Q: What does G0W0+BSE give for Rb2NaScCl6 (space group Fm-3m)?
A: The median energy of the optical transitions is 11.26 eV.

In experiments on LuNiSb (F-43m), the volume is 20.04 Å³/atom (diffraction).
Task: estimate the r²SCAN+rVV10 result for half-Heusler LuNiSb (space group #216).
Answer: volume 19.8 Å³/atom